Q: What does PBEsol+DMFT give for Ti4TaCrB4 (P3m1)?
A: The largest paramagnetic-state d-shell local moment at long times is 1.092 Bohr magnetons, the instantaneous d-shell moment (maximum over sites) is 2.200 Bohr magnetons and the m*/m_band is 1.555.

Q: What does r²SCAN give for Ca4ZnTe5 (R-3m, No. 166)?
A: The direction-averaged hole mass mh (harmonic mean) is 0.382 m_e.

Task: estimate the LDA result for Ga6P2AsSb3 (P3m1) (+1% biaxial strain in the (0001) plane).
Answer: E_strain 2.070 meV per atom and average of the two in-plane principal stresses (tension taken as positive) 1.433 GPa

Task: estimate the r²SCAN result for WGeO4 (Pnna, No. 52) (+2% biaxial strain in the (001) plane, other dimensions held) (remark: doubtful).
Answer: direction-averaged hole mass mh (harmonic mean) 2.903 m_e

Task: estimate the PBEsol result for Cr2MoMnO8 (Cm).
Answer: near-Fermi-level density of states (DOS, window half-width ≈ 0.4 eV) 0.456 states/eV per atom, degree of spin polarisation around EF -0.55 % and maximum atom-resolved spin moment 2.383 Bohr magnetons

Q: What does rev-vdW-DF2 give for Sb2STe2 (P2/m, No. 10) (-1% uniaxial strain along [010]) (remark: doubtful: the gap is so narrow that the bands may be crossed or inverted)?
A: The computed smallest direct gap is 0.144 eV.

Task: estimate the HSE06 result for Ga5AsSe4 (Immm, No. 71).
Answer: near-Fermi-level density of states (DOS, window half-width ≈ 0.2 eV) 0.268 states/eV per atom

Task: estimate the r²SCAN+D3(BJ) result for C4H6I2N2Zn (Cmcm, No. 63) (at 2 GPa).
Answer: frequency of the lowest Γ-point optical mode (negative values denote imaginary frequencies) -222.8 cm-1

Task: estimate the r²SCAN result for InGa4Al2As7 (R3m) (on the lattice of InGa4Al2P7) (remark: doubtful).
Answer: effective mass of electrons 0.34 m_e

Q: What does PBEsol give for NaMgScI6 (P312)?
A: The ρ is 4.363 g/cm³, the mean nearest-neighbour (NN) spacing is 2.907 angstrom, the a is 7.328 angstrom, the unit cell dimension c is 6.987 angstrom and the avg. NN distance at the Sc site (6 neighbors) is 2.866 angstrom.

Task: estimate the SCAN result for BaLa2O4 (Cmcm) (-0.75% uniaxial strain along [100]).
Answer: computed band gap 3.05 eV

Task: estimate the MACE-MPA-0 (machine-learned potential) result for RhCoZnAl (F-43m, No. 216).
Answer: formation energy from the elements -0.53 eV/atom

Q: What does MACE-MPA-0 (machine-learned potential) give for ZrCrAl6 (P4/mmm) (remark: without LO-TO splitting)?
A: The highest optical phonon frequency at Γ is 359 cm-1.

Task: estimate the HSE06 result for MgHgGe2P4 (I-4, No. 82) (-2.4% uniaxial strain along [001]).
Answer: computed smallest direct gap 1.827 eV, median optical transition energy 4.835 eV, E_strain 2.409 meV per atom and tension-positive uniaxial stress -1.400 GPa

Task: estimate the r²SCAN result for HfPdMn (I4mm, No. 107) (remark: not the ground state).
Answer: near-Fermi-level density of states (DOS, window half-width ≈ 0.2 eV) 0.572 states/eV per atom, average Fermi velocity 4.513 10⁵ m/s, degree of spin polarisation around EF -36.62 %, Hill shear modulus 54.50 GPa, Hill-averaged Young's modulus 143.4 GPa and elastic stiffness c11 176.7 GPa

Task: estimate the r²SCAN result for hafnium oxysulfide (P2_13, No. 198) (-3% uniaxial strain along [001]).
Answer: volume per atom 15.1 A^3/atom

Q: What does r²SCAN give for La9Mn2Sn3 (P-3m1, No. 164)?
A: The volume per atom is 30.3 A^3/atom.

Task: estimate the LDA result for CoNiW2P4 (P-3m1) (at 3 GPa).
Answer: volume per atom 12.7 A^3/atom

Task: estimate the LDA result for Cs2PbHfSe4 (P2/m, No. 10) (remark: doubtful: it includes the strain energy of another functional's geometry).
Answer: formation energy from the elements -1.14 eV/atom

Task: estimate the MACE-MPA-0 (machine-learned potential) result for Co3Au7 (C2/m).
Answer: frequency of the lowest Γ-point optical mode (negative values denote imaginary frequencies) 45.89 cm-1

Task: estimate the r²SCAN+rVV10 result for NaAc2FeSe6 (Fm-3m, No. 225).
Answer: near-Fermi-level density of states (DOS, window half-width ≈ 0.2 eV) 0.429 states/eV per atom and maximum atom-resolved spin moment 2.885 Bohr magnetons

Q: What does PET-OMat-S (machine-learned potential) give for LuSc3Ru6Ni2 (R3m, No. 160)?
A: The volume per atom is 15.9 A^3/atom.

Task: estimate the HSE06 result for Cd4CuO5 (I4/m, No. 87).
Answer: net magnetization 0.10 μB per atom

Task: estimate the PET-MAD-S 1.6+D3(BJ) (machine-learned potential) result for lead hafnium oxide (Amm2, No. 38).
Answer: volume per atom 14.2 A^3/atom
In experiments on PbHfO3 (Pbam), the volume is 13.97 Å³/atom (diffraction).